Compound, Space group, System, experiment, Theory, Remark, ΔE_f [eV per atom]
Ga2WNb2Ta, P4mm, superlattice with a 1 + 1 repeat, -, OFR2, -, -0.13
AgRhCo, Pmm2, -, -, TM, doubtful: it includes the strain energy of another functional's geometry, 0.21
Rh2VMn, P4/mmm, superlattice with a 2 + 2 repeat, -, PBEsol, not the ground state, -0.20
MnP-type iridium monosilicide, -, -, "formation enthalpy -127.6 kJ/mol (powder, high-temperature mixing calorimetry)", MACE-MPA-0 (machine-learned potential), -, -0.71
AlGaNi2CoFeTi2, Pmm2, superlattice with a 1 + 1 repeat, -, MS0, doubtful: it includes the strain energy of another functional's geometry, -0.65
Cs2NiRhS4, P2/m, 3 + 3 superlattice, -, PBEsol, -, -0.66
Sn2Co4MnTi, P4/mmm, superlattice with a 1 + 1 repeat, -, PBEsol, -, -0.26
chromium(III) phosphide, P6_3/mmc, -, CrP (Pnma): formation enthalpy -106.7 kJ/mol (298 K), vdW-DF2, doubtful: it includes the strain energy of another functional's geometry, -0.16
Nb2Ti, Cmcm, -, -, BLYP, doubtful: it includes the strain energy of another functional's geometry, 0.04
post-perovskite calcium metastannate, -, -, -, r2SCAN, -, -2.47
PbSnSb2O4ICl, Cm, superlattice with a 2 + 2 repeat, -, HSE06, -, -1.14
PbSnCdCa4, R3m, superlattice with a 1 + 1 repeat, -, WC, -, -0.60
Au8PtBa3, R-3m, -, -, MS1, doubtful: it includes the strain energy of another functional's geometry, -0.55
CoSrBaGe, Pm, superlattice with a 1 + 1 repeat, -, optB88-vdW, doubtful: it includes the strain energy of another functional's geometry, -0.28
PdIrHf2Si2, P2_1/c, superlattice with a 2 + 2 repeat, -, PET-OMAD-S (machine-learned potential), -, -1.07
A15 Ta3Ge, -, -, -, r2SCAN, -, -0.18
AgBaSb, P6_3/mmc, -, -, PET-OMat-S (machine-learned potential), -, -0.77
Sn2Co4CuMn, P4/mmm, superlattice with a 2 + 2 repeat, -, BLYP, doubtful: it includes the strain energy of another functional's geometry, 0.33
Mg2SrAs2, I4/mmm, -, -, r2SCAN, -, -1.03
BiZnSrNa, F-43m, -, -, PET-MAD-S 1.6 (machine-learned potential), -, -0.47
PdCuTe2Se2, P2/m, 3 + 3 superlattice, -, HSE06, -, -0.14
GaCrVC, P-3m1, -, -, MS-B86bl, doubtful: it includes the strain energy of another functional's geometry, -0.30
LiYbAg2P2, P-3m1, -, -, r2SCAN, doubtful, -0.65
L12 Zn3Ti, Pm-3m, -, -, PBEsol, -, -0.21